First-principles data

| Formula | Symmetry | System | Theory | Remark | Result | lab value |
|---|---|---|---|---|---|---|
| tetragonal GeSi₅Ti₃ | I4mm | - | r²SCAN+rVV10 | - | electronic density of states near the Fermi level (within about 0.2 eV) 0.693 states/eV per atom | - |
| monoclinic Pb₅SeSnTe₅ | Pm | - | DFT (PBEsol) | - | calculated energy band gap 0.16 eV | - |
| monoclinic C₁₂H₆Se₆ | C2/c | at 6 GPa | PET-OMat-S+D3(BJ) (machine-learned potential) | without LO-TO splitting | highest-frequency Γ mode without LO–TO splitting 3191 cm⁻¹ | - |
| monoclinic AlAs₃Ga₂ | Cm | - | HSE06 hybrid DFT | - | ρ 4.735 g/cc; average nearest-neighbor distance 2.454 Å; unit-cell edge length a 20.80 Å; b-axis length 4.005 Å; cell length c 6.588 Å; interaxial angle β in the conventional cell 90.00 ° | - |
| tetragonal Co₅FeGa₂ | I4/mmm | -1% uniaxial strain along [100] | DFT (PBEsol) | - | cell length c 11.48 Å; ρ 9.037 g/cc; average nearest-neighbor distance 2.426 Å; shortest bond length from Co to its first coordination sphere 2.411 Å; longest Co–X distance (X = first-shell neighbor) 2.970 Å; average lateral strain 0.348 % | - |
| monoclinic S | C2/c | at 6 GPa | rev-vdW-DF2 | - | conduction-band effective mass 0.60 m₀ | - |
| ZrIrAs | P-43m | - | r2SCAN meta-GGA | - | average volume per atom 20.1 Å^3/atom | - |
| tetragonal FeGe₂MnY | I-4m2 | +1.5% biaxial strain in the (001) plane, other dimensions held | DFT (PBEsol) | - | average nearest-neighbor distance 2.518 Å; shortest bond length from Fe to its first coordination sphere 2.379 Å; longest Fe–X distance (X = first-shell neighbor) 2.379 Å | - |
| tetragonal CoTa₂ | I4/mcm | +2% biaxial strain in the (110) plane | EAM (force field) | - | average volume per atom 16.1 Å^3/atom | unstrained CoTa2 (I4/mcm): volume 15.49 Å³/atom (diffraction) |
| monoclinic CHf₄N₃ | C2/c | +4.5% shear strain between [010] and [100] | optB88-vdW | - | electronic density of states near the Fermi level (within about 0.4 eV) 0.263 states/eV per atom | - |
| orthorhombic Hf₂InTi₂ | Pmmm | -1% biaxial strain in the (001) plane | r2SCAN meta-GGA | - | average volume per atom 19.9 Å^3/atom | - |
| tetragonal CuFe₂InS₄ | I-42m | on the lattice of InCuFe2Se4 | DFT (PBEsol) | - | electronic density of states near the Fermi level (within about 0.2 eV) 1.016 states/eV per atom; maximum local spin moment 3.027 μB | - |